With GFN1-xTB (tight binding), we obtain for wurtzite AlAs (space group P63mc) (ε_biax = -1% in the (10-10) plane) a volume of 21.4 Å^3/atom. Experimentally, unstrained AlAs (F-43m) has a volume of 22.67 Å³/atom (diffraction). With PBEsol, we obtain for rutile MgF2 (space group P42/mnm) (-1% biaxial strain in the (001) plane) a volume of 10.7 Å^3/atom. Measurements on unstrained MgF2 (P42/mnm) find a volume of 10.87 Å³/atom (diffraction). With EAM (force field), we obtain for TaCo3 (space group R-3m) (-1.2% biaxial strain in the (0001) plane) a volume of 12.1 Å^3/atom. In the lab, unstrained TaCo3 (R-3m) shows a volume of 12.21 Å³/atom (diffraction). With r²SCAN+rVV10, we obtain for MgZnHf2O6 (space group R3) a volume of 11.4 Å^3/atom. With PET-OMat-S (machine-learned potential), we obtain for zirconium titanium nitride (Zr5TiN6) (space group C2/m) a volume of 11.8 Å^3/atom. Calculations on rutile O2Ta (space group P42/mnm) with PET-MAD-S 1.6 (machine-learned potential) yield a volume of 11.7 Å^3/atom. Measurements on O2Ta (I41/a) find a volume of 11.31 Å³/atom (diffraction). With PBE+U, we obtain for europium cobalt antimonide (Eu3Co3Sb4) (space group I-43d) a volume of 23.5 Å^3/atom. With r2SCAN, we obtain for RuCuAl4 (space group P4/nmm) (-2% biaxial strain in the (001) plane) a volume of 16.0 Å^3/atom. Calculations on cobalt rhodium oxide (CoRh2O4) (space group Fd-3m) (ε_biax = +2% in the (001) plane) with r2SCAN yield a volume of 11.2 Å^3/atom. Calculations on FFeO (space group Pmn21) (ε_biax = -3.6% in the (001) plane) with PET-OMat-S (machine-learned potential) yield a volume of 11.3 Å^3/atom. With LDA, we obtain for TiSiC2 (space group R3m) (+1.2% uniaxial strain along [0001]) a volume of 11.4 Å^3/atom. With SevenNet-0 (machine-learned potential), we obtain for sillimanite (Al2O5Si) (ε_biax = -1.5% in the (100) plane) a volume of 10.6 Å^3/atom. As measured, unstrained Al2O5Si (Pnma) has a volume of 10.37 Å³/atom (diffraction).